We ran HSE06 on YNiCu [Pmma] (+1% biaxial strain in the (100) plane) and found that its DOS near EF (about ±0.2 eV) is 0.451 states/eV per atom, its E_strain is 1.096 meV atom⁻¹ and its mean in-plane stress σ∥ (positive = tensile) is 1.012 GPa. We ran DD-RSH-CAM on semseyite (Pb9Sb8S21) and found that its computed Eg is 2.2 eV. In experiments on it, the band gap is 1.5 eV (powder, diffuse reflectance absorption edge). When BiGaPd2Hf2 [No. 115] is calculated with vdW-DF3-opt1, the incompressibility is 129 GPa. We ran r2SCAN on TaVIr10 [Imm2] (+3.6% biaxial strain in the (001) plane, other dimensions held) and found that its computed Eg is 0.0 eV. When Fe3Pb4O8I [No. 123] (at 3 GPa) is calculated with BEEF-vdW, the DOS near EF (about ±0.4 eV) is 0.400 states/eV per atom, the electron spin polarization in an energy window around EF is -65.14 % and the maximum site-projected spin moment is 3.638 Bohr magnetons. We ran r2SCAN on Rh5ZnTi2 [No. 139] and found that its V/N is 14 A^3/atom. We ran MS0 on AgZn2GaO4 [I-42m] and found that its computed Eg is 0.2 eV. We ran LDA (VWN) on CrV8 [No. 139] and found that its DOS near EF (about ±0.2 eV) is 1.587 states/eV per atom. When ordered Mg0.25Hg0.75S [No. 160] (+2% axial strain along [1-100] at fixed cross-section) is calculated with TM (remark: doubtful: the gap is so narrow that the bands may be crossed or inverted), the computed minimum vertical band gap is 0.135 eV. When selenium monosulfide [No. 1] is calculated with r2SCAN+D3(BJ) (remark: doubtful: it relaxed to a cell whose proportions differ from the given one's by over 8%), the hole effective mass mh* harmonically averaged over directions is 0.566 m0. We ran LDA (VWN) on GaPdSc [No. 194] (remark: doubtful: it includes the strain energy of another functional's geometry) and found that its structural energy difference relative to the Pnma form is 7.20 meV atom⁻¹. We ran MACE-MPA-0 (machine-learned potential) on Ag2Rh4HfSi [No. 123] and found that its Hill shear modulus is 47.56 GPa, its Hill Young's modulus EH is 131.6 GPa, its elastic modulus C11 is 245.5 GPa, its elastic modulus C12 is 135.0 GPa, its elastic modulus C13 is 176.8 GPa and its elastic modulus C33 is 224.3 GPa.